Crystal & Space group & Functional & Remark & E$_f$ [eV/atom] & lab value \\
\hline
tetragonal KAs$_3$ & I4/mcm, no. 140 & LDA & doubtful: it includes the strain energy of another functional's geometry & 0.25 & - \\
monoclinic FrRb$_2$I$_2$Br & Cm, no. 8 & PBEsol & - & -1.70 & - \\
cubic TiVCr$_4$ & F-43m, no. 216 & HSE06 & - & 0.67 & - \\
tetragonal IrGe & P4/nmm, no. 129 & PBEsol & - & -0.08 & IrGe (Pnma): formation enthalpy -66.2 kJ/mol (by direct synthesis calorimetry) \\
tetragonal PtPdCuSn & I-4m2, no. 119 & r2SCAN & - & -0.39 & - \\
rhombohedral CuYTe$_2$ & R3m, no. 160 & LDA & doubtful: it includes the strain energy of another functional's geometry & -0.56 & - \\
monoclinic BaBeSnO$_4$ & Cm, no. 8 & r2SCAN & - & -2.46 & - \\
tetragonal MgY$_2$Au & P4/mmm, no. 123 & HSE06 & - & -0.53 & - \\
Na2HgTe2 & I4/mmm & LDA & - & -0.50 & - \\
orthorhombic Zr$_4$PtZn & Cmmm, no. 65 & r2SCAN+SOC & - & -0.48 & - \\
hexagonal NiAu$_2$Sn$_2$ & P-6m2, no. 187 & r2SCAN-L & - & -0.04 & - \\
BaLa2Ni & R3m & rev-vdW-DF2 & doubtful: it includes the strain energy of another functional's geometry & -0.10 & - \\
tetragonal ZrTiNi & P4/nmm, no. 129 & SCAN & doubtful: it includes the strain energy of another functional's geometry & -0.28 & - \\
LaPtBi2 & P4/nmm & r2SCAN & - & -0.78 & - \\
NdIr2 & Fd-3m & r2SCAN & - & -0.71 & formation enthalpy -203 kJ/mol, or -0.701 eV per atom (give or take 0.016, by direct synthesis calorimetry) \\
NiPdGaAl & F-43m & SevenNet-l3i5 (machine-learned potential) & - & -0.59 & - \\
TiVGe & I4/mmm & OFR2 & doubtful: it includes the strain energy of another functional's geometry & -0.60 & - \\
orthorhombic AgCNS & Pnnm & PET-OMAD-S+D3(BJ) (machine-learned potential) & - & 0.28 & AgCNS (C2/c): formation enthalpy 21 kcal/mol \\
trigonal BaLuPd$_2$P$_2$ & P-3m1, no. 164 & r2SCAN & - & -1.22 & - \\
rhombohedral CuAl$_4$GaO$_8$ & R3m, no. 160 & r2SCAN+D3(BJ) & - & -2.71 & - \\
A15 V3Si & Pm-3n & PBEsol & - & -0.52 & formation enthalpy -150.7 kJ/mol (cubic) \\
orthorhombic TiNb$_2$Al$_9$ & Fmmm, no. 69 & r2SCAN+SOC & - & -0.47 & - \\
hexagonal CaAuAs & P6$_3$mc, no. 186 & r2SCAN & doubtful & -0.99 & - \\
hexagonal YScB$_4$ & P6/mmm, no. 191 & OFR2 & - & -0.76 & - \\